First-principles data

With GGA-PBEsol, we obtain for ReNi4 (I4/m) a lowest optical phonon at the zone centre (negative if imaginary) of 180.5 cm⁻¹. Calculations on Ti2Ga2SnGe (P4mm) with SevenNet-l3i5 (machine-learned potential) yield a lowest optical phonon at the zone centre (negative if imaginary) of 76.40 cm⁻¹. With GGA-PBEsol, we obtain for Ga3InO6 (Cm) (biaxially strained by +1% in the (010) plane) an energy relative to the unstrained cell of 1.254 meV/atom and a mean in-plane stress, positive in tension of 2.076 GPa. Calculations on HfNbTi2O8 (Cmmm) with SevenNet-l3i5 (machine-learned potential) (remark: without LO-TO splitting) yield a highest zone-center phonon frequency of 677 cm⁻¹. Calculations on Cu3Au-type Au3Li with GGA-PBE yield a computed band gap of 0.00 eV. With rev-vdW-DF2, we obtain for h-BN (P6_3/mmc) (remark: doubtful) a hole mass (harmonic mean over directions) of 0.967 m_e. With GGA-PBE, we obtain for TaYO4 (P-4m2) (remark: doubtful) a formation energy of -3.03 eV per atom. When TaYO4 (M' monoclinic, P2/c) is measured, the formation enthalpy is -2067 kJ/mol (powder, 298 K, oxide melt solution calorimetry with literature oxide enthalpies). Calculations on Bi (Fm-3m) with GGA-PBE yield a density of states within about 0.2 eV of the Fermi level of 0.749 states/eV per atom and a mean Fermi velocity of 12.13 10⁵ m/s.